DFT results

Task: estimate the GGA-PBEsol result for Si5C4Ge in Imm2 (-3% uniaxial strain along [010]).
Answer: volume per atom 11.8 A^3/atom

Q: What does GGA-PBE give for tetragonal O6Pb2TiZr in I4mm?
A: The volume per atom is 14.6 A^3/atom.

Task: estimate the GGA-PBE result for monoclinic HfMgO12Sc6 in C2 (biaxial ε∥ = -1.5%, (001) plane).
Answer: volume per atom 14.1 A^3/atom

Measurements on Na2O (Fm-3m) find a volume of 14.25 Å³/atom (diffraction).
Task: estimate the GGA-PBE result for cubic Na2O in Pn-3m.
Answer: volume per atom 21.6 A^3/atom

As measured, WSe2 (P63/mmc) has a volume of 20.26 Å³/atom (diffraction).
Q: What does rev-vdW-DF2 give for 3R-WSe2 in R3m?
A: The volume per atom is 20.7 A^3/atom.

Q: What does PET-MAD-S 1.6 (machine-learned potential) give for hexagonal AsI2Sr2Tl in P-6m2 (biaxial ε∥ = +1.5%, (0001) plane)?
A: The volume per atom is 38.6 A^3/atom.

Task: estimate the GGA-PBE result for monoclinic GeO6Si2 in C2.
Answer: volume per atom 13.4 A^3/atom

Task: estimate the PET-OMAD-S (machine-learned potential) result for hexagonal CGe2Si in P-6m2.
Answer: volume per atom 15.4 A^3/atom

Task: estimate the PET-OMat-S (machine-learned potential) result for ScYAl2N4 in P4/mmm.
Answer: volume per atom 11.3 A^3/atom

Q: What does GGA-PBEsol give for rhombohedral Hf2N4NbTi in R3m (biaxial ε∥ = +2%, (0001) plane)?
A: The volume per atom is 10.8 A^3/atom.

Q: What does GGA-PBEsol give for trigonal Al2InN3 in P3m1?
A: The volume per atom is 12.1 A^3/atom.

Task: estimate the GFN1-xTB (tight binding) result for Ga2AlPAs2 in I-4m2 (+1% biaxial strain in the (001) plane).
Answer: volume per atom 22.9 A^3/atom

Task: estimate the SevenNet-0+D3(BJ) (machine-learned potential) result for WMoS4 in P-6m2 (at 1 GPa).
Answer: volume per atom 16.9 A^3/atom

Q: What does PET-OMat-S (machine-learned potential) give for monoclinic C4Hf2NbTa in C2/m?
A: The volume per atom is 11.9 A^3/atom.

When CoPt (P4/mmm) is measured, the volume is 13.34 Å³/atom (diffraction).
Q: What does GGA-PBEsol give for fct CoPt?
A: The volume per atom is 12.9 A^3/atom.

Task: estimate the rigid-ion Morse (force field) result for Mg2TiSiO6 in R3.
Answer: volume per atom 9.9 A^3/atom